Simulation summary

Task: estimate the PBEsol+D3(BJ) result for cubic ZnTe (F-43m).
Answer: volume per atom 26.8 Å³/atom
Experiment gives it a volume of 28.22 Å³/atom (diffraction).

Task: estimate the AM05 result for tetragonal InSc$_{2}$N$_{3}$ (I-4m2).
Answer: volume per atom 14.8 Å³/atom

Q: What does Vashishta (force field) give for zinc-blende InP (F-43m) (-0.75% biaxial strain in the (001) plane)?
A: The volume per atom is 25.1 Å³/atom.
Measurements on unstrained InP (F-43m) find a volume of 25.27 Å³/atom (diffraction).

Q: What does AM05 give for hexagonal VB$_{2}$ (+1.5% uniaxial strain along [11-20])?
A: The volume per atom is 7.7 Å³/atom.
In experiments on unstrained VB2 (P6/mmm), the volume is 7.93 Å³/atom (295 K, diffraction).

Q: What does vdW-DF2 give for orthorhombic LaPd (Cmcm)?
A: The volume per atom is 28.3 Å³/atom.

Task: estimate the DFT-PBEsol result for hexagonal Li$_{3}$P (P6$_{3}$/mmc) (remark: doubtful).
Answer: volume per atom 14.3 Å³/atom
When it is measured, the volume is 14.63 Å³/atom (167 K, diffraction).

Task: estimate the revPBE result for AuCu3-type LaSn$_{3}$.
Answer: volume per atom 29.1 Å³/atom
In experiments on it, the volume is 27.17 Å³/atom (diffraction).

Task: estimate the MACE-MPA-0 (machine-learned potential) result for Cs$_{2}$AgSbCl$_{6}$ double perovskite.
Answer: volume per atom 32.4 Å³/atom
Experiment gives Cs2AgSbCl6 (Fm-3m) a volume of 30.32 Å³/atom (213 K, diffraction).

Q: What does PET-OMAD-S (machine-learned potential) give for tetragonal HfH$_{2}$?
A: The volume per atom is 8.5 Å³/atom.
When it is measured, the volume is 8.79 Å³/atom (diffraction).

Task: estimate the DFT-PBEsol result for KF (Fm-3m).
Answer: volume per atom 18.5 Å³/atom
Experimentally, it has a volume of 19.11 Å³/atom (diffraction).

Q: What does DFT (LDA) give for orthorhombic InGaBAs$_{3}$ (Imm2)?
A: The volume per atom is 20.5 Å³/atom.

Task: estimate the DFT (LDA) result for NaCl-type BaSe.
Answer: volume per atom 34.2 Å³/atom
Experiment gives it a volume of 35.94 Å³/atom (diffraction).

Task: estimate the DFT-PBEsol result for orthorhombic SiGe (Imm2).
Answer: volume per atom 22.5 Å³/atom

Q: What does DFT-PBEsol give for gamma-CuI (F-43m)?
A: The volume per atom is 26.2 Å³/atom.
In the lab, it shows a volume of 29.08 Å³/atom (diffraction).

Task: estimate the DFT-PBEsol result for tetragonal TaNbC$_{2}$ (P4/nmm) (2 + 2 superlattice).
Answer: volume per atom 11.0 Å³/atom

Task: estimate the DFT (LDA) result for L21 HfPd$_{2}$Al (at 4 GPa).
Answer: volume per atom 15.3 Å³/atom

Task: estimate the PET-OMAD-S (machine-learned potential) result for rock-salt TiC (Fm-3m) (+1.6% biaxial strain in the (110) plane).
Answer: volume per atom 10.1 Å³/atom
In the lab, unstrained TiC (Fm-3m) shows a volume of 10.13 Å³/atom (diffraction).

Task: estimate the PET-OMAD-S (machine-learned potential) result for IrCuAl2 (P4/mmm).
Answer: volume per atom 13.1 Å³/atom

Task: estimate the DFT (LDA) result for trigonal TaNbGe (P3m1).
Answer: volume per atom 17.4 Å³/atom

Q: What does DFT-PBEsol give for cubic LiAg$_{2}$Al (Fm-3m)?
A: The volume per atom is 15.2 Å³/atom.
In experiments on it, the volume is 15.74 Å³/atom (diffraction).

Q: What does DFT-PBEsol give for tetragonal TiNbCN (P4/mmm)?
A: The volume per atom is 10.2 Å³/atom.

Q: What does GFN1-xTB (tight binding) give for hexagonal close-packed Ru (at 1.5 GPa)?
A: The volume per atom is 14.0 Å³/atom.
Experimentally, Ru (P63/mmc) at ambient pressure has a volume of 13.57 Å³/atom (diffraction).

Task: estimate the DFT (r2SCAN) result for tetragonal Cs$_{2}$SnBr$_{4}$Cl$_{2}$ (I4/mmm).
Answer: volume per atom 35.2 Å³/atom

Task: estimate the DFT (r2SCAN) result for tetragonal GaIn$_{2}$As$_{2}$Sb (I-4m2).
Answer: volume per atom 28.6 Å³/atom